{"formula": "K4BaZn6P6", "sg": "P312", "xc": "r2SCAN meta-GGA", "V/N [Å3/atom]": 25}
{"formula": "Ca2Rh3Sb", "sg": "R-3m, no. 166", "xc": "r2SCAN meta-GGA", "V/N [Å3/atom]": 19}
{"formula": "Al2LiPrZn2", "sg": "Cmmm, no. 65", "xc": "r2SCAN meta-GGA", "V/N [Å3/atom]": 18}
{"formula": "Be2Si", "sg": "Fm-3m", "xc": "r2SCAN meta-GGA", "V/N [Å3/atom]": 12}
{"formula": "CN2Na2", "sg": "C2/m, no. 12", "xc": "r2SCAN meta-GGA", "V/N [Å3/atom]": 13}
{"formula": "Ga2H3HgP3Te", "sg": "Cmc2_1, no. 36", "xc": "HSEsol", "V/N [Å3/atom]": 19}
{"formula": "ZrZnGa4Al10", "sg": "P4/mmm", "xc": "r2SCAN meta-GGA", "V/N [Å3/atom]": 16}
{"formula": "Al5Se8", "sg": "F-43m, no. 216", "xc": "r²SCAN+rVV10", "V/N [Å3/atom]": 22}
{"formula": "Ba2Na3O18SrTa3Ti3", "sg": "P3m1, no. 156", "xc": "r²SCAN+rVV10", "V/N [Å3/atom]": 12}
{"formula": "AlAs2AuLi2", "sg": "I-42d, no. 122", "xc": "HSE06 hybrid DFT", "V/N [Å3/atom]": 18}
{"formula": "Pr3Tm", "sg": "Pm-3m, no. 221", "xc": "r2SCAN meta-GGA", "V/N [Å3/atom]": 35}
{"formula": "As3Co4Mn4Sb", "sg": "P-43m, no. 215", "xc": "r2SCAN meta-GGA", "V/N [Å3/atom]": 15}
{"formula": "Cs4Ga2HgSiTe8", "sg": "Cc, no. 9", "xc": "r2SCAN meta-GGA", "V/N [Å3/atom]": 41}
{"formula": "MgSb2Se4", "sg": "Pnma, no. 62", "xc": "r2SCAN meta-GGA", "V/N [Å3/atom]": 27}
{"formula": "ScSe2Tl", "sg": "R-3m, no. 166", "xc": "r²SCAN+rVV10", "V/N [Å3/atom]": 26}
{"formula": "β-AuSe", "sg": "C2/m", "xc": "rev-vdW-DF2", "V/N [Å3/atom]": 23, "experiment": "volume = 23.02 Å³/atom (diffraction)"}
{"formula": "F3NaOTi", "sg": "Cmc2_1, no. 36", "xc": "r²SCANh", "V/N [Å3/atom]": 13}
{"formula": "CaCo2Ru4Sb7Ta3TiV2", "sg": "R3m, no. 160", "xc": "r2SCAN meta-GGA", "V/N [Å3/atom]": 20}
{"formula": "AuLiTl", "sg": "P6_3/mmc, no. 194", "xc": "r2SCAN meta-GGA", "V/N [Å3/atom]": 20}
{"formula": "zircon (O4SiZr)", "xc": "r2SCAN meta-GGA", "V/N [Å3/atom]": 11, "experiment": "volume = 10.97 Å³/atom (diffraction)"}
{"formula": "Fe2Ni", "sg": "I4/mmm, no. 139", "xc": "r2SCAN meta-GGA", "V/N [Å3/atom]": 12}
{"formula": "B11Be5FLa4O27", "sg": "P1, no. 1", "xc": "r2SCAN meta-GGA", "V/N [Å3/atom]": 9}
{"formula": "B48Nd7Th", "sg": "Pm-3m, no. 221", "xc": "r2SCAN meta-GGA", "V/N [Å3/atom]": 10}
{"formula": "Ge2Ni3", "sg": "Pmmn, no. 59", "xc": "r2SCAN meta-GGA", "V/N [Å3/atom]": 12}